Simulation summary

Ni5Pd (P4/mmm), spins ferromagnetic
functional: r²SCAN+rVV10
volume: 11.2 Å³/atom

GeBi₂S₂Te₂ (Imm2), under 4 GPa pressure
functional: vdW-DF-cx
volume: 27.6 Å³/atom

In3GaSb4 (I212121)
functional: GGA-PBEsol
volume: 33.0 Å³/atom

PtSeBr (C2/m)
functional: rev-vdW-DF2
remark: doubtful: it relaxed to a cell whose proportions differ from the given one's by over 8%
volume: 25.2 Å³/atom

Zr₂RuGe₂ (P4/mbm), ε_[110] = -0.5%, uniaxial
functional: r²SCAN+SOC
volume: 17.4 Å³/atom

kesterite CZTS
functional: GGA-PBEsol
volume: 19.4 Å³/atom
experiment: volume 20.02 Å³/atom (293 K, diffraction)

Mn16SiGe (C2/m)
functional: AM05
volume: 10.5 Å³/atom

Pt₅ZnP (P4/mmm), under 5 GPa pressure
functional: OFR2
volume: 14.6 Å³/atom

carbon dioxide-I, under 4 GPa pressure
functional: rVV10
volume: 11.6 Å³/atom
experiment: CO2 (Pa-3) at ambient pressure: volume 14.82 Å³/atom (150 K, diffraction)

Cs₂NaIrCl₆ (Fm-3m)
functional: HSE
volume: 28.1 Å³/atom

C₂H₁₂Ga₂N₂ (P2₁/c), under 1.5 GPa pressure
functional: r²SCAN+D4
volume: 8.5 Å³/atom

Rh₃ReAs₄ (Pm), under biaxial strain of -2% in the (001) plane
functional: HSE
volume: 15.0 Å³/atom